Computed values

We ran LDA on a two-dimensional structure of epsilon-indium monoselenide (1 monolayer) and found that its E_vac − E_VBM is 6.21 eV.

In the lab, GeSe (orthorhombic (GeS-type, Pnma)) shows an ionisation energy of 5.47 eV (photoemission). We ran rev-vdW-DF2 on a two-dimensional structure of α-germanium selenide (3 ML) and found that its E_vac − E_VBM is 4.72 eV.

When the HInO₂(100) surface [Pmn2₁, No. 31] (10.0 Å slab) is calculated with PBE+D4, the E_vac − E_VBM is 6.48 eV.

We ran HSE06@PBE on the Ga₃As₂Sb(100) surface [C2, No. 5] (18.5 Å slab) and found that its E_vac − E_VBM is 5.03 eV.

When the Ag₃CsS₂(100) surface [C2/m, No. 12] (14.6 Å slab) is calculated with LDA, the E_vac − E_VBM is 4.20 eV.

We ran LDA on a thin (112̄0)-oriented layer of GeTe (germanium telluride) (t ≈ 13 Å, outermost Ge atoms replaced with Pb) and found that its E_vac − E_VBM is 4.37 eV.

When the Ga₂PAs(100) surface [P4̄m2, No. 115] (9.8 Å slab) is calculated with HSE06@PBE, the E_vac − E_VBM is 5.43 eV.

We ran LDA on the Ge₅Si₃C₂(010) surface [Cm, No. 8] (7.3 Å slab) and found that its E_vac − E_VBM is 5.04 eV.

We ran HSE06@PBE on the AlGaN₂(110) surface [P4/mmm, No. 123] (4.1 Å slab) and found that its E_vac − E_VBM is 5.16 eV.

When the (100) surface of ZrO₂ (zirconia) [Pca2₁, No. 29] (5.3 Å slab) is calculated with PBEsol, the E_vac − E_VBM is 7.42 eV.

When the Ca₂NI(112̄0) surface [R3̄m, No. 166] (7.5 Å slab) is calculated with r2SCAN, the E_vac − E_VBM is 3.47 eV.

We ran r2SCAN+rVV10 on a two-dimensional structure of SnTiSe₄ [P2₁/m, No. 11] (2 ML) and found that its E_vac − E_VBM is 5.82 eV.

We ran PBE+D3(BJ) on a two-dimensional structure of SnZrS₄ [P2/m, No. 10] (1 monolayer) and found that its E_vac − E_VBM is 6.54 eV.

When the (010) surface of TlVO₃ (thallium metavanadate) [Pbcm, No. 57] (11.0 Å slab) is calculated with AM05, the E_vac − E_VBM is 6.63 eV.

When the Cs₂ClBr(101̄0) surface [R3̄m, No. 166] (8.9 Å slab) is calculated with PBEsol, the E_vac − E_VBM is 5.07 eV.

We ran PW91 on a two-dimensional structure of Ga₂TeSe [R3m, No. 160] (2 ML) (remark: doubtful) and found that its E_vac − E_VBM is 5.54 eV.

When the AlGa₃P₂As₂(010) surface [Cm, No. 8] (9.9 Å slab) is calculated with PBE, the E_vac − E_VBM is 5.20 eV.

When the CuNaSe(100) surface [P4/nmm, No. 129] (10.1 Å slab) is calculated with PBEsol, the E_vac − E_VBM is 3.53 eV.

When the AlGaInP₃(112̄0) surface [P3m1, No. 156] (4.0 Å slab) is calculated with PBE, the E_vac − E_VBM is 5.71 eV.

We ran PBE on the (11-20) surface of PbSnSeTe [R3m] (6.6 Å film) and found that its E_vac − E_VBM is 4.31 eV.

In experiments on SnO2 (P42/mnm), the ionisation energy is 7.9 eV (valence band maximum relative to vacuum). When the (0001) surface of SnO₂ (tin dioxide) [P3₂21, No. 154] (10.6 Å slab) is calculated with r2SCAN+rVV10, the E_vac − E_VBM is 7.83 eV.

When SrF2 (Fm-3m) is measured, the ionisation energy is 10.96 eV (printed as work function, Fermi energy plus half the gap). We ran PBEsol on the (111) surface of strontiofluorite (strontium fluoride) (16.6 Å slab) and found that its E_vac − E_VBM is 7.77 eV.

When the (100) surface of NaLiAsPN4 [I-4] (4.9 Å film) is calculated with revPBE, the E_vac − E_VBM is 4.13 eV.

When the InScYN₃(110) surface [I4mm, No. 107] (4.7 Å slab) is calculated with PBEsol, the E_vac − E_VBM is 3.69 eV.